Calculated properties

1. Ba2Pd6GaAl (R-3), (11-20) surface, 6.6 Å film: HISS (remark: doubtful: it includes the strain energy of another functional's geometry) surface energy per unit area 0.98 J m⁻²
2. ScSb (P63/mmc): SevenNet-l3i5 (machine-learned potential) average volume per atom 25.8 Å3/atom [measured: ScSb (Fm-3m): volume 24.87 Å³/atom (diffraction)]
3. monoclinic O8Sn3Sr2 (C2/m), (110)-oriented surface, 16.7-Å-thick slab: DFT (PBEsol) theoretical bandgap 1.97 eV
4. rhombohedral ordered In0.75Ga0.25Te (R-3m), (11-20)-oriented surface, 6.4-Å-thick slab: HISS near-Fermi-level density of states (DOS, window half-width ≈ 0.2 eV) 0.126 states/eV per atom
5. monoclinic Ag2Co2Cu (C2/m): DFT (PBEsol) near-Fermi-level density of states (DOS, window half-width ≈ 0.2 eV) 1.121 states/eV per atom, spin polarisation near the Fermi level -73.56 %, largest single-site spin moment (m_max) 1.697 Bohr magnetons
6. rhombohedral Mg3Pd4Sb (R-3m), bismuth incorporated on the antimony sublattice, substituted fraction x = 1/4: optB88-vdW (remark: doubtful: it includes the strain energy of another functional's geometry) ΔE_sub 0.49 eV
7. triclinic BaGa2Ni3 (P-1), strontium incorporated on the barium sublattice, substituted fraction x = 1/4: MS-PBEl near-Fermi-level density of states (DOS, window half-width ≈ 0.4 eV) 0.658 states/eV per atom
8. tetragonal Bi4O3Sr10 (I4/mmm), neutral bismuth-on-strontium antisite (site 2 of 4), simulation box of 34 atoms: optB88-vdW (remark: doubtful) near-Fermi-level density of states (DOS, window half-width ≈ 0.4 eV) 0.264 states/eV per atom
9. NiCu2Al (R3m): EAM (force field) (remark: doubtful: it relaxed to a cell whose proportions differ from the given one's by over 8%) bulk modulus K 77 GPa
10. orthorhombic BNi2Pd (Cmcm), gallium incorporated on the boron sublattice, substituted fraction x = 1/6: vdW-DF-cx (remark: doubtful: it includes the strain energy of another functional's geometry) ΔE_sub 0.92 eV
11. Hf2In3Zr, (010) slab, approximately 13 Å in thickness, {110}-oriented in the parent tetragonal frame, gallium in place of the outermost indium: DFT (PBEsol) average nearest-neighbor distance 3.027 Å, thickness between the outermost atoms 10.74 Å, dNN between a substituted site and the rest of the film 2.992 Å
12. ilmenite-type nickel titanium oxide: TASK (remark: not the ground state) largest single-site spin moment (m_max) 1.687 Bohr magnetons [measured: ordered moment 2.25 μB (for Ni)]
13. hexagonal Bi2Ge3O9 (P6_3/m), magnesium incorporated on the bismuth sublattice, substituted fraction x = 1/4: r2SCAN meta-GGA (remark: doubtful: the moment doesn't fit the electron count, so bands are partly filled on this k-mesh) total magnetic moment per cell 0.778 Bohr magnetons, largest single-site spin moment (m_max) 0.127 Bohr magnetons
14. orthorhombic CrRu3 (Imm2), (100)-oriented surface, 8.0-Å-thick slab: HSE06 hybrid DFT (remark: doubtful: it includes the strain energy of another functional's geometry) surface energy per unit area 3.14 J m⁻²
15. monoclinic Al3La3Sn2Tl (Cm): r2SCAN meta-GGA average volume per atom 27.3 Å3/atom
16. tetragonal AuMoV2 (P4/nmm), (001)-oriented surface, 12.3-Å-thick slab: HSE03 (remark: doubtful: it includes the strain energy of another functional's geometry) surface energy per unit area 1.25 J m⁻²
17. tetragonal Ag3Al5 (P4mm), cadmium incorporated on the aluminum sublattice (site 5 of 5), substituted fraction x = 1/20: DFT (PBEsol) ΔE_sub 0.20 eV
18. tetragonal ordered In0.2Ga0.8Sb (I-4), lead incorporated on the gallium sublattice, substituted fraction x = 1/12: BEEF-vdW (remark: doubtful: it includes the strain energy of another functional's geometry) ΔE_sub 1.03 eV
19. Sc5Sb4S (I4/mmm), (001) surface, 14.2 Å film: HSE03 near-Fermi-level density of states (DOS, window half-width ≈ 0.2 eV) 0.203 states/eV per atom
20. tetragonal CaCo4P2 (P4_2/mnm), yttrium incorporated on the calcium sublattice, substituted fraction x = 1/4: DFT (PBEsol) near-Fermi-level density of states (DOS, window half-width ≈ 0.4 eV) 0.970 states/eV per atom
21. chalcopyrite ZnSnP2 (I-42d): DD-r2SCANH theoretical largest energy gap near the Fermi level 1.730 eV, theoretical HOMO-LUMO energy gap ΔEHL 1.730 eV [measured: band gap 1.6 eV (chalcopyrite)]
22. trigonal Ba3BiO9Rh2 (P-3m1), neutral interstitial carbon, simulation box of 30 atoms: TM theoretical largest energy gap near the Fermi level 0.372 eV, theoretical HOMO-LUMO energy gap ΔEHL 0.000 eV
23. tetragonal Al5CoNi3Pt (P4mm), neutral vacant aluminum site (site 5 of 5), simulation box of 40 atoms: PBEsol+DMFT largest local d moment surviving at long times in the paramagnet 0.207 Bohr magnetons, instantaneous d-shell moment (maximum over sites) 1.338 Bohr magnetons
24. cubic Mo3Sb (Pm-3n): HSE12s near-Fermi-level density of states (DOS, window half-width ≈ 0.4 eV) 0.454 states/eV per atom
25. 6H-silicon carbide (P6_3mc), molybdenum incorporated on the silicon sublattice (site 1 of 3), x_Mo = 4.17%: r2SCAN meta-GGA (remark: doubtful) largest single-site spin moment (m_max) 1.091 Bohr magnetons
26. monoclinic NbPtS4 (P2/m): r2SCAN+D3(BJ) (remark: doubtful: the cell and its end members may not have kept one structure) excess enthalpy over a mechanical mixture of P-3m1 PtS2 and P-3m1 NbS2 140.2 meV atom⁻¹
27. triclinic Hf2S4Se2Zr (P1), scandium incorporated on the zirconium sublattice, substituted fraction x = 1/4: BEEF-vdW (remark: doubtful: it relaxed to a cell whose proportions differ from the given one's by over 8%) ΔE_sub 0.22 eV
28. B19 TiAu (Pmma): HSE06 hybrid DFT magnetic moment per atom 0.66 μ_B/atom
29. tetragonal La2Pd4Sb3Sc (P-4m2): DFT (PBEsol) elastic stiffness c33 138.4 GPa, elastic stiffness c44 15.46 GPa, Poisson's ratio from the Hill-averaged bulk and shear moduli 0.387
30. MgBe3Cd2Se6 (P1): r2SCAN meta-GGA me* 0.21 m₀
31. IrCo5 (P-62m), Fe substituting for Co (next to 9 Co and 3 Ir), 1 in 30: r2SCAN meta-GGA ΔE_sub 0.08 eV
32. Cs2Lu2Bi2S (I4/mmm), neutral Lu vacancy, 35-atom cell, from the pure elements: r2SCAN+SOC (remark: doubtful: it includes the strain energy of another functional's geometry) defect formation enthalpy ΔHf 2.86 eV